First-principles data

Within r2SCAN, Cd2Si2P3Sb (space group C2) is found to have a crystal density of 4.425 g/cc, a nearest-neighbor distance averaged over all atoms of 2.372 angstrom, an a-axis length of 12.18 angstrom, a cell parameter along the b axis of 5.809 angstrom, a c-axis lattice parameter of 5.922 angstrom and an interaxial angle β in the conventional cell of 117.4 degrees. 4H-ZnS (space group P6_3mc, No. 186) (at 5 GPa) was studied in PBEsol, where its V/N equals 18.1 Å3/atom. When ZnS (4-layer polytype, P63mc) at ambient pressure is measured, the volume is 19.81 Å³/atom (diffraction). Within PBEsol, BaBSe3 (space group P1, No. 1) is found to have a crystal density of 4.587 g/cc, a nearest-neighbor distance averaged over all atoms of 2.236 angstrom, an a-axis length of 4.507 angstrom, a cell parameter along the b axis of 6.925 angstrom, a c-axis lattice parameter of 9.712 angstrom and a mean radius of the first coordination shell around the selenium site of 2.011 angstrom. Within r2SCAN, Ta2WB2 (tantalum tungsten boride) (space group P4/mbm, No. 127) is found to have a ΔHf of -0.73 eV atom⁻¹. wurtzite AlP (space group P6_3mc, No. 186) (ε_biax = -1% in the (0001) plane) was studied in r2SCAN, where its V/N equals 20.2 Å3/atom. Ag2CdI4 (space group I-42m) (+2.4% biaxial strain in the (100) plane, other dimensions held) was studied in r2SCAN, where its calculated minimum direct band gap equals 2.274 eV. MgAg2SiS4 (space group I-42m) was studied in HSE06, where its calculated minimum direct band gap equals 2.768 eV, its directional harmonic mean hole mass ⟨1/mh*⟩⁻¹ equals 1.097 m_e, its VRH shear modulus G equals 19.82 GPa, its Hill Young's modulus EH equals 53.63 GPa, its second-order elastic constant C11 equals 78.65 GPa and its second-order elastic constant C12 equals 53.69 GPa. Within PBEsol, Ta2Co intermetallic (space group I4/mcm, No. 140) (ε_biax = +1% in the (110) plane) is found to have a frequency of the lowest Γ-point optical mode (negative values denote imaginary frequencies) of 99.45 1/cm. Nb3CN2 (space group I4/mmm) was studied in vdW-DF-C09 (remark: doubtful: it includes the strain energy of another functional's geometry), where its ΔHf equals -1.21 eV atom⁻¹. Ni2In-type Mg2Si was studied in TM, where its V/N equals 18.5 Å3/atom. Measurements on Mg2Si (Fm-3m) find a volume of 21.22 Å³/atom (diffraction). Ca2SnF8 (calcium tin fluoride) (space group C2/m, No. 12) was studied in r2SCAN, where its ΔHf equals -3.56 eV atom⁻¹. Within r2SCAN, WRu3 intermetallic (space group Pmmn, No. 59) is found to have a crystal density of 14.38 g/cc, a nearest-neighbor distance averaged over all atoms of 2.676 angstrom, an a-axis length of 4.332 angstrom, a cell parameter along the b axis of 5.477 angstrom, a c-axis lattice parameter of 4.740 angstrom and a shortest distance between tungsten and a neighbouring atom of 2.674 angstrom.